{"formula": "Ca2IrPtSn4 intermetallic", "sg": "Amm2", "case": "iridium-193 Mössbauer spectra", "xc": "DFT-r2SCAN", "QS(Ir) [mm/s]": -1.44, "electric field gradient Vzz at Ir [×10²¹ V/m²]": -8.44, "iridium electric field gradient (EFG) asymmetry parameter": 0.82}
{"formula": "amorphous Sb38Se57S5", "xc": "r2SCAN with HSE06's shift", "theoretical Eg (Tauc) [eV]": 1.494, "index of refraction at 1550 nm": 3.094}
{"formula": "Fe4Pt5Au intermetallic", "sg": "P4/mmm", "xc": "r2SCAN with spin–orbit coupling", "orbital moment per Au atom (M ∥ a) [Bohr magnetons]": -0.002}
{"formula": "Al0.7Nd0.3O1.5/ML WS2 insulator-semiconductor interface", "xc": "r2SCAN with hybrid band edges", "remark": "a learned potential made the glass; this method failed its lab check; 4f levels left out", "ΔEc (Al0.7Nd0.3O1.5 relative to WS2) [eV]": 2.778}
{"formula": "rubidium technetium iodide (Rb2TcI6)", "sg": "Fm-3m", "xc": "r2SCAN with spin–orbit coupling", "orbital moment per Tc atom (M ∥ c) [Bohr magnetons]": 0.098, "orbital moment per Tc atom (M ∥ a) [Bohr magnetons]": 0.099}
{"formula": "Pnma SrNbO3(101)/F-43m BN(100)", "xc": "r2SCAN+rVV10", "shortest distance across the interface [Å]": 1.39}
{"formula": "Na2C2O4", "sg": "P21/c", "case": "at 300 K", "xc": "DFT-r2SCAN", "intragranular κ_lat along the a axis (grain size 100 nm) [W/m·K]": 2.3, "b-axis κph within one 100 nm crystallite [W/m·K]": 2.1}
{"formula": "copper osmium fluoride (CuOsF6)", "sg": "P-1", "xc": "r2SCAN+U", "abs(CQ) for Os [MHz]": 440, "highest NQR transition frequency for Os [MHz]": 220}
{"formula": "bismuth manganese oxide (Bi12MnO20)", "sg": "C2", "xc": "r2SCAN+U", "root-mean-square displacement of oxygen atoms along a at 298 K [Å]": 0.115, "root-mean-square displacement of oxygen atoms along b at 298 K [Å]": 0.113, "r.m.s. amplitude of thermal vibration of O along the c-axis at T = 298 K [Å]": 0.116}
{"formula": "monolayer BiOI on ZrC(100)", "xc": "r2SCAN+rVV10 with HSE06 band edges", "remark": "this method failed a lab check: a barrier's change between two contacts, against spectra", "Schottky barrier to the conduction band [eV]": -0.542}
{"formula": "La3AgSnS7", "sg": "P63", "case": "electrons", "xc": "HSE06 with spin–orbit coupling", "absolute Seebeck coefficient S(T = 300 K) at doping level N = 1e+21 cm⁻³ [μV/K]": -71}
{"formula": "magnesium iron germanide (Mg2Fe3Ge)", "sg": "P6_3/mmc", "xc": "r2SCAN with spin–orbit coupling", "MAE/V [MJ/m³]": -1.97, "magneto-crystalline anisotropy energy E_MCA [meV per magnetic atom]": -0.37}
{"formula": "copper beryllium gallium selenide (CuBeGaSe3)", "sg": "Cm", "xc": "DFT-r2SCAN", "polaron effective mass mp* (holes) [m0]": 0.95}
{"formula": "Hf3Au2Al4 intermetallic", "sg": "C2/m", "case": "gold-197 Mössbauer spectra", "xc": "DFT-r2SCAN", "QS(Au) [mm/s]": 1.03, "electric field gradient Vzz at Au [×10²¹ V/m²]": 9.72, "gold electric field gradient (EFG) asymmetry parameter": 0.10}
{"formula": "VPd2Pt9 intermetallic", "sg": "P4/mmm", "xc": "DFT-r2SCAN", "Curie temperature [K]": 230, "magnetic ordering temperature in the mean-field approximation [K]": 319, "Curie–Weiss θ [K]": 319, "total magnon bandwidth W_mag [meV]": 229}
{"formula": "BaCuSF", "sg": "P4/nmm", "experiment": "optical gap = 3.2 eV (at about 300 K)", "xc": "GW (G0W0 from r2SCAN)", "theoretical electronic band gap [eV]": 3.15}